DFT results

r2SCAN shifted to the HSE06 gap predicts that YMgGaS₄ (#74) has a refractive index at long wavelengths of 2.39, an electronic permittivity of 5.70, a refractive index at 589 nm of 2.50, a birefringence at long wavelengths of 0.022, a birefringence at 589 nm of 0.072 and an onset of direct absorption at 1 per μm of 1.59 eV.

r2SCAN shifted to the HSE06 gap predicts that BeCdGe₂P₄ (#82) has a refractive index at long wavelengths of 3.12, an electronic permittivity of 9.71, a refractive index at 589 nm of 3.60, a birefringence at long wavelengths of 0.038, a birefringence at 589 nm of 0.079 and an onset of direct absorption at 1 per μm of 2.14 eV.

r2SCAN shifted to the HSE06 gap with spin–orbit coupling predicts that FrBeF₃ (#62) has a refractive index at long wavelengths of 1.46, an electronic permittivity of 2.12, a refractive index at 589 nm of 1.46, a birefringence at long wavelengths of 0.013, a birefringence at 589 nm of 0.013 and a Abbe number of 87.

r2SCAN shifted to the HSE06 gap gives ZnHfF₆ (#148) a refractive index at long wavelengths of 1.46, an electronic permittivity of 2.14, a refractive index at 589 nm of 1.47, a birefringence at long wavelengths of 0.002, a birefringence at 589 nm of 0.002 and a Abbe number of 90.

r2SCAN shifted to the HSE06 gap predicts that LiMg(SO₄)F (#2) has a refractive index at long wavelengths of 1.53, an electronic permittivity of 2.35, a refractive index at 589 nm of 1.54, a birefringence at long wavelengths of 0.014, a birefringence at 589 nm of 0.015 and a Abbe number of 94.

r2SCAN shifted to the HSE06 gap with spin–orbit coupling gives TlPbF3 (R3c) a refractive index at long wavelengths of 1.90, an electronic permittivity of 3.61, a refractive index at 589 nm of 1.95, a birefringence at long wavelengths of 0.064, a birefringence at 589 nm of 0.074 and a Abbe number of 23.

r2SCAN shifted to the HSE06 gap gives CaSi(PO₄)₂ (#12) a refractive index at long wavelengths of 1.64, an electronic permittivity of 2.70, a refractive index at 589 nm of 1.65, a birefringence at long wavelengths of 0.029, a birefringence at 589 nm of 0.030 and a Abbe number of 87.

r2SCAN shifted to the HSE06 gap with spin–orbit coupling gives FrLi2I3 (P-4m2) a refractive index at long wavelengths of 1.82, an electronic permittivity of 3.30, a refractive index at 589 nm of 1.86, a birefringence at long wavelengths of 0.003, a birefringence at 589 nm of 0.003 and a Abbe number of 25.

r2SCAN+rVV10 shifted to the HSE06 gap gives Sn₂(OH)₂Cl₆·5H₂O (#15) a refractive index at long wavelengths of 1.65, an electronic permittivity of 2.74, a refractive index at 589 nm of 1.68, a birefringence at long wavelengths of 0.035, a birefringence at 589 nm of 0.038 and a Abbe number of 41.

r2SCAN+rVV10 shifted to the HSE06 gap predicts that VP₂O₄Cl₇ (#2) has a refractive index at long wavelengths of 1.81, an electronic permittivity of 3.28, a refractive index at 589 nm of 1.87, a birefringence at long wavelengths of 0.092, a birefringence at 589 nm of 0.143 and a Abbe number of 14.

r2SCAN shifted to the HSE06 gap predicts that novgorodovaite (Ca₂(C₂O₄)Cl₂·2H₂O) has a refractive index at long wavelengths of 1.67, an electronic permittivity of 2.79, a refractive index at 589 nm of 1.69, a birefringence at long wavelengths of 0.169, a birefringence at 589 nm of 0.178 and a Abbe number of 52. In the lab, it shows a refractive index of 1.565 (at 589 nm, least principal value, optical mineralogy).

r2SCAN shifted to the HSE06 gap gives RbAl₃P₆O₂₀ (#20) a refractive index at long wavelengths of 1.55, an electronic permittivity of 2.40, a refractive index at 589 nm of 1.56, a birefringence at long wavelengths of 0.006, a birefringence at 589 nm of 0.006 and a Abbe number of 91.

r2SCAN+rVV10 shifted to the HSE06 gap predicts that BaPdP (P21/c) has a refractive index at long wavelengths of 4.59, an electronic permittivity of 21.1, a refractive index at 589 nm of 2.59, a birefringence at long wavelengths of 2.259, a birefringence at 589 nm of 1.340 and an onset of direct absorption at 1 per μm of 0.82 eV.

r2SCAN+rVV10 shifted to the HSE06 gap gives C₁₂H₁₁ClN₄O₄ (#2) a refractive index at long wavelengths of 1.80, an electronic permittivity of 3.25, a refractive index at 589 nm of 1.87, a birefringence at long wavelengths of 0.445, a birefringence at 589 nm of 0.517 and a Abbe number of 16.

r2SCAN shifted to the HSE06 gap gives Cu4ZnFeGe2S8 (Amm2) a refractive index at long wavelengths of 2.80, an electronic permittivity of 7.82, a refractive index at 589 nm of 3.51, a birefringence at long wavelengths of 0.101, a birefringence at 589 nm of 0.216 and an onset of direct absorption at 1 per μm of 1.89 eV.

r2SCAN shifted to the HSE06 gap predicts that CsNdCr₂O₈ (#13) has a refractive index at long wavelengths of 1.96, an electronic permittivity of 3.86, a refractive index at 589 nm of 2.03, a birefringence at long wavelengths of 0.124, a birefringence at 589 nm of 0.142 and a Abbe number of 20.